First-principles data

Within PBEsol+D3, hexagonal diamond (C) (P = 6 GPa) is found to have a direction-averaged hole mass mh (harmonic mean) of 0.453 m_0. As measured, C (diamond, Fd-3m) at ambient pressure has a hole mass of 0.75 m_e (Hall effective mass). IrPtNiAl3 [P4mm] was studied in LDA (VWN), where its mean density of states in a window of roughly ±0.2 eV centred on EF equals 0.312 states/eV per atom. NiSi [Pmmn] was studied in DFT-PBEsol, where its density of states at the Fermi level equals 0.274 states/eV per atom and its mean Fermi velocity ⟨vF⟩ equals 5.923 10⁵ m/s. A freestanding sheet of ordered MoSe1.75S0.25 (strained +2% along both in-plane axes) was studied in HSE06@PBE, where its calculated minimum direct band gap equals 1.849 eV. Within DFT-r2SCAN, HfWO5 [Pmm2] ((001)-plane biaxial strain: +2%, cell clamped out of plane) is found to have an avg. NN distance rNN of 1.902 Å, a minimum distance from O to its nearest neighbors of 1.775 Å and a maximum distance from O to its first-shell neighbors of 2.177 Å. Within DFT-PBEsol, Zr2CN [P-3m1] (remark: doubtful: it includes the strain energy of another functional's geometry) is found to have a formation energy of -1.46 eV per atom. Within rev-vdW-DF2, HgBr [I4/mmm] (remark: without LO-TO splitting) is found to have a maximum zone-center phonon frequency (no LO-TO splitting) of 199 1/cm. Experimentally, it has a highest zone-centre phonon of 221 cm⁻¹ (tetragonal, Raman spectroscopy). Within r2SCAN+SOC, rock salt ScP [Fm-3m] is found to have a volume per atom of 18.8 Å³ per atom. In the lab, it shows a volume of 18.74 Å³/atom (diffraction). Within HSE06@PBE, Ba4PtO6 [R-3c] is found to have a calculated minimum direct band gap of 3.533 eV. BaAg2S2 [P-3m1] (-3% biaxial strain in the (10-10) plane) was studied in MACE-MPA-0 (machine-learned potential), where its strain-induced change in total energy equals 12.70 meV per atom and its direction-averaged in-plane stress σip (positive for tension) equals -2.829 GPa. Within MACE-MPA-0 (machine-learned potential), AlGa [P4/mmm] is found to have a volume per atom of 17.2 Å³ per atom. Na3Li3CdBr8 [C2/m] (ε_biax = -1.5% in the (100) plane) was studied in DFT-PBEsol, where its electron effective mass equals 0.37 m_0. cubic perovskite CsHgF3 was studied in GW (G0W0@PBE), where its calculated minimum direct band gap equals 4.399 eV. Within rev-vdW-DF2, ordered InCl0.5I0.5 [Amm2] is found to have a formation energy of -0.81 eV per atom. Within SevenNet-l3i5 (machine-learned potential), HfNbO4 [R-3m] (remark: without LO-TO splitting) is found to have a maximum zone-center phonon frequency (no LO-TO splitting) of 566 1/cm. Within DFT-PBEsol, rhombohedral LaGaO3 [R-3c] (-0.75% biaxial strain in the (0001) plane) is found to have a volume per atom of 11.6 Å³ per atom. Experiment gives unstrained LaGaO3 (R-3c) a volume of 11.91 Å³/atom (diffraction). Within rigid-ion Morse (force field), Ca2SiO4 [P21/c] is found to have a volume per atom of 13.8 Å³ per atom. Experimentally, Ca2SiO4 (P21/c) has a volume of 12.36 Å³/atom (diffraction). WTiMo2S8 [Pm] was studied in PET-MAD-S 1.6 (machine-learned potential) (remark: doubtful: it includes the strain energy of another functional's geometry), where its formation energy equals -0.94 eV per atom. NaOH [R3m] was studied in PET-OMat-S (machine-learned potential), where its volume per atom equals 10.5 Å³ per atom. As measured, NaOH (P21/m) has a volume of 10.98 Å³/atom (diffraction). Within DFT-PBE, V3Fe2Si3 [Cmcm] is found to have a lattice parameter along the a axis of 3.614 Å, a unit-cell parameter b of 9.468 Å and a unit-cell parameter c of 11.83 Å. Within DFT-PBEsol, FeMn3Zn4 [P4/mmm] (+1% biaxial strain in the (001) plane) is found to have a lattice parameter along the a axis of 5.333 Å, a unit-cell parameter c of 3.546 Å, a theoretical density of 7.939 g cm⁻³, an avg. NN distance rNN of 2.584 Å, a minimum distance from Mn to its nearest neighbors of 2.588 Å and a maximum distance from Mn to its first-shell neighbors of 2.666 Å. Within DFT-PBE, CaMnAsBi [I4/mmm] (ε_biax = +4.5% in the (001) plane) is found to have a total magnetic moment per atom of 0.00 μ_B/atom. Within BLYP, CsAuAgCl3 [Ama2] (ε_biax = +2.4% in the (001) plane) is found to have a calculated band gap of 2.03 eV. Within DFT-PBE, B20 CoSi ((001)-plane biaxial strain: +1%, cell clamped out of plane) is found to have a frequency of the lowest Γ-point optical mode (negative values denote imaginary frequencies) of 175.2 1/cm. WReSe4 [P-6m2] (P = 2 GPa) was studied in PBE+D3(BJ), where its volume per atom equals 18.9 Å³ per atom. Within PBE+D3(BJ), Cs2SiSe3 [C2/m] is found to have an electron effective mass of 1.20 m_0. AgCuAl2 [Pmm2] was studied in DFT-PBE, where its mean density of states in a window of roughly ±0.2 eV centred on EF equals 0.242 states/eV per atom and its mean Fermi velocity ⟨vF⟩ equals 8.452 10⁵ m/s. Ti3VO8 [Cm] (ε_biax = -2% in the (001) plane) was studied in DFT-PBEsol, where its volume per atom equals 11.4 Å³ per atom. Within DFT-r2SCAN, RuCo3Si8 [R-3m] (P = 6 GPa) is found to have a relative volume change of -2.836 %. BaSrTiSnO6 [Pmm2] was studied in rigid-ion Morse (force field) (remark: doubtful), where its volume per atom equals 13.1 Å³ per atom. MnFeB2 [P21/m] was studied in DFT-PBE (remark: doubtful: it includes the strain energy of another functional's geometry), where its formation energy equals -0.42 eV per atom. Within DFT-PBE, In4Ga2Sb3As3 [P-4m2] is found to have a lattice parameter along the a axis of 4.433 Å, a unit-cell parameter c of 18.88 Å, a theoretical density of 5.322 g cm⁻³, an avg. NN distance rNN of 2.670 Å, a minimum distance from Sb to its nearest neighbors of 2.691 Å and a maximum distance from Sb to its first-shell neighbors of 2.828 Å.